Computed values

Cd₄Se₅Zn in No. 82 was studied in PET-OMAD-S (machine-learned potential), where its shear modulus (Hill average) equals 17.36 GPa, its Young's modulus (Hill average) equals 47.02 GPa, its elastic constant C11 equals 72.17 GPa, its elastic constant C12 equals 41.59 GPa, its elastic constant C13 equals 46.89 GPa and its elastic constant C33 equals 67.36 GPa.

Ba₃S₄SrTe₄Zr₂ in No. 38 was studied in GGA-PBEsol, where its formation energy equals -1.73 eV per atom.

Within rVV10, C7H5Br2NO2 in P-1 (at 1 GPa) is found to have a hole mass (harmonic mean over directions) of 2.623 m_e.

As₂Ba₂Mg₂O in No. 139 was studied in GGA-PBEsol (remark: doubtful: the gap is so narrow that the bands may be inverted), where its hole mass (harmonic mean over directions) equals 0.363 m_e.

Within mTASK, BiRhSe in No. 198 is found to have a median energy of the optical transitions of 2.424 eV.

Fe₇Nb₆ in No. 166 (at 4 GPa) was studied in MEAM (force field), where its volume equals 14.1 Å³ per atom.

Ge₃Hf₂SiV₆ in No. 5 was studied in GGA-PBEsol, where its formation energy equals -0.34 eV per atom.

Within GGA-PBEsol, Be₃Hg₃SeTe₅ in No. 156 (uniaxial strain ε = -1% along [0001]) is found to have a volume of 27.0 Å³ per atom.

AlCoFe₂Sc₂ in No. 12 (under biaxial strain of +2% in the (100) plane, other dimensions fixed) was studied in SevenNet-l3i5 (machine-learned potential), where its energy relative to the unstrained cell equals 8.666 meV/atom and its mean in-plane stress, positive in tension equals 4.534 GPa.

Within PBEsol+DMFT, WRuCu in I4mm (-2% biaxial strain in the (110) plane) is found to have a computed band gap of 0.00 eV.

Ti2CrCN2 in Fmm2 was studied in GGA-PBEsol, where its formation energy equals -1.17 eV per atom.

Al₅Co₂Ti in No. 139 was studied in EAM (force field) (remark: doubtful: it relaxed to a cell whose proportions differ from the given one's by over 8%), where its volume equals 15.3 Å³ per atom.

Within MACE-MPA-0 (machine-learned potential), Al₆As₄NP in No. 6 is found to have a lowest optical phonon at the zone centre (negative if imaginary) of 65.32 cm⁻¹.

CIn₂O in No. 166 (biaxially strained by +1.6% in the (0001) plane) was studied in PET-MAD-S 1.6 (machine-learned potential), where its energy relative to the unstrained cell equals 5.676 meV/atom and its mean in-plane stress, positive in tension equals 3.813 GPa.

Within optPBE-vdW, Ca₃CuRh in No. 11 (remark: doubtful) is found to have a density of states within about 0.2 eV of the Fermi level of 0.384 states/eV per atom.

epsilon-Co in No. 213 (biaxially strained by -3% in the (110) plane) was studied in r²SCAN, where its volume equals 10.6 Å³ per atom. Measurements on unstrained Co (Fm-3m) find a volume of 11.17 Å³/atom (diffraction).

FeSn2C6P6 in P-31m was studied in rVV10 (remark: without LO-TO splitting), where its highest zone-center phonon equals 1231 cm⁻¹.

Cd₂PbSe₄Sn in No. 47 was studied in r2SCAN-L, where its density of states within about 0.4 eV of the Fermi level equals 0.155 states/eV per atom.

Within HSE06, AlGaIn₃N₅ in No. 160 (uniaxial strain ε = -0.75% along [112̄0]) is found to have a mean transverse strain of 0.210 %.

Within PBEsol+SOC, AsTe in No. 225 (uniaxial strain ε = -0.5% along [001]) is found to have a computed band gap of 0.00 eV.

Ga₂SeTe in No. 46 (biaxially strained by -1.5% in the (001) plane) was studied in GW (G0W0@HSE06), where its computed smallest direct gap equals 0.652 eV. Measurements on GaTe0.5Se0.5 (alloy, monoclinic, C2/m) find a band gap of 1.8 eV (nanostructure, photoluminescence).

Within GGA-PBEsol, NbO₄Sr₂ in No. 139 is found to have a density of states within about 0.2 eV of the Fermi level of 0.398 states/eV per atom, a shear modulus (Hill average) of 63.92 GPa, a Young's modulus (Hill average) of 166.4 GPa, an elastic constant C11 of 272.3 GPa, an elastic constant C12 of 51.54 GPa and an elastic constant C13 of 92.19 GPa.

Br₅ClCrCs₂ in No. 107 (collinear AFM, moments changing sign from one (101) plane to the next) was studied in HSEsol, where its largest spin moment on one atom equals 2.995 μB.

Mg₃MnO₄ in No. 47 was studied in r²SCAN, where its elastic Debye temperature equals 800.6 K.

Ga2AlB2P5 in R3m (R3m order with 29% unlike pairs) was studied in r²SCAN, where its volume equals 16.8 Å³ per atom.

Within GGA-PBEsol, Ni2MnSb in Fm-3m (on the lattice of Ni2MnGa) is found to have a magnetic moment of 0.90 μB per atom. In experiments on unstrained Ni2MnSb (Fm-3m), the saturation moment per atom is 0.925 μB (low-temperature magnetization).

Within HSE06, keatite (SiO2) in P43212 (-3% uniaxial strain along [110]) is found to have a computed smallest direct gap of 7.501 eV. Measurements on unstrained SiO2 (P42/mnm) find an optical gap of 8.75 eV (single crystal, 290 K, optical absorption threshold).

Hf₂SiZn₃ in No. 69 was studied in PET-OMAD-S (machine-learned potential) (remark: without LO-TO splitting), where its highest zone-center phonon equals 355 cm⁻¹.

Within HSE06, GaIn₂Sb₃ in No. 15 is found to have a density of states within about 0.4 eV of the Fermi level of 0.510 states/eV per atom.

Within HSE06+D3, ZrS2I2 in P-1 is found to have a longest distance from Zr to its first shell of neighbours of 3.363 Å.

CO₂ in No. 136 was studied in r2SCAN+D3(BJ), where its electron effective mass equals 0.70 electron masses.

C₃Ge₃Si₈Sn₂ in No. 6 (at 1.5 GPa) was studied in r²SCAN, where its density of states within about 0.4 eV of the Fermi level equals 0.098 states/eV per atom.